Simulation summary

| Crystal | Space group | System | Theory | Remark | Result | experimental value |
|---|---|---|---|---|---|---|
| Ti4InN2S | P-6m2 | - | DFT-PBEsol | - | elastic constant C33 308.9 GPa; elastic constant C44 121.7 GPa; Poisson's ratio (Hill average) 0.230; longitudinal speed of sound in a polycrystal 7.366 km/s; transverse speed of sound in a polycrystal 4.364 km/s; elastic Debye temperature 613.5 K | - |
| LaY2O4 | Cmcm | - | DFT-r2SCAN | - | formation energy -3.6 eV per atom | - |
| Ta2Pt | I4/mmm | - | DFT-PBEsol | - | density of states within about 0.2 eV of the Fermi level 0.951 states/eV per atom; mean Fermi velocity 3.962 10⁵ m/s; elastic constant C11 380.7 GPa; elastic constant C12 159.6 GPa; elastic constant C13 185.1 GPa; elastic constant C33 416.2 GPa | - |
| Fe2Sn | P-3m1 | - | PET-OMat-S (machine-learned potential) | without LO-TO splitting | highest zone-center phonon 223 cm⁻¹ | - |
| C2Si3 | Imma | at 3 GPa | DFT-r2SCAN | - | density of states within about 0.2 eV of the Fermi level 0.167 states/eV per atom | - |
| Ti2Ni2SiGe | P21/m | at 12 GPa | DFT-PBEsol | - | volume 12 Å³ per atom | - |
| alpha-trilithium antimonide | - | +1.2% biaxial strain in the (0001) plane | DFT-PBEsol | - | lowest optical phonon at the zone centre (negative if imaginary) 51.70 cm⁻¹; mean electronic relative permittivity 8.340; long-wavelength refractive index (mean over directions) 2.888 | - |
| VMnIrCo | Pmmm | - | DFT-PBEsol | - | lowest optical phonon at the zone centre (negative if imaginary) 154.9 cm⁻¹ | - |
| AuCuBr6 | R-3 | -1% biaxial strain in the (0001) plane | PET-OMat-S (machine-learned potential) | - | energy relative to the unstrained cell 0.251 meV/atom; mean in-plane stress, positive in tension -0.148 GPa | - |
| Co3Pt2Ni | P3m1 | on the lattice of Ru3Pt2Ni | DFT-HSE06 | - | magnetic moment 1.3 μB per atom | - |
| V4Mo3Mn2 | P-3m1 | at 8 GPa | DFT-r2SCAN | - | lattice constant a 4.172 Å; lattice constant c 7.743 Å; density 8.559 g/cm³; mean distance to the nearest neighbour 2.528 Å; mean distance from the Mn site to its 14 nearest neighbours 2.728 Å | - |
| Ga3SbSe2Te4 | Pm | - | DFT (LDA) | doubtful: it includes the strain energy of another functional's geometry | formation energy -0.2 eV per atom | - |
| W2TaS2Se2Te2 | P3m1 | - | r2SCAN+D3(BJ) | - | formation energy -0.6 eV per atom | - |
| ordered AgBiSe0.5S2.5 | Cm | at 3 GPa | MACE-MPA-0 (machine-learned potential) | - | volume 24 Å³ per atom | - |
| ordered Ga0.6Al0.4As | I-4m2 | +3% uniaxial strain along [100] | DFT-HSE06 | doubtful: the k-mesh, or the interpolation on it, may be too coarse | calculated smallest direct gap 1.579 eV | Ga0.6Al0.4As (alloy, F-43m): band gap 1.92 eV (film, 296 K, band-edge photoluminescence peak energy, composition by AES) |
| NaCaSb | F-43m | - | DFT-HSE06 | - | calculated band gap 2.2 eV | - |
| Y2Pt2In | P4/mbm | +3% biaxial strain in the (001) plane | DFT-PBEsol | doubtful | density of states within about 0.2 eV of the Fermi level 0.476 states/eV per atom | - |
| AgTe2O5 | C2/c | -1.6% biaxial strain in the (001) plane | r2SCAN+D3(BJ) | - | longest distance from O to its first shell of neighbours 2.135 Å; strain normal to the (001) plane 1.824 % | - |
| KInAs | C2/m | - | DFT-r2SCAN | - | transverse speed of sound in a polycrystal 1.684 km/s; elastic Debye temperature 178.2 K | - |
| Pb2AlBiO6 | I4/m | - | DFT-r2SCAN | - | volume 13 Å³ per atom | - |
| CrCo2PdN | P4/mmm | - | PET-OMat-S (machine-learned potential) | - | elastic constant C44 80.98 GPa; Poisson's ratio (Hill average) 0.272; longitudinal speed of sound in a polycrystal 5.788 km/s; transverse speed of sound in a polycrystal 3.237 km/s; elastic Debye temperature 481.5 K | - |
| C6H3Cl2NO2 | P2_1/m | - | PET-OMat-S+D3(BJ) (machine-learned potential) | - | volume 13 Å³ per atom | volume 13.26 Å³/atom (293 K, diffraction) |
| BeMnO2 | I-42d | on the lattice of BeMgO2 | DD-r2SCANH | - | calculated band gap 3.8 eV | - |
| HfZrGe2As2 | P4mm | - | OFR2 | - | formation energy -0.8 eV per atom | - |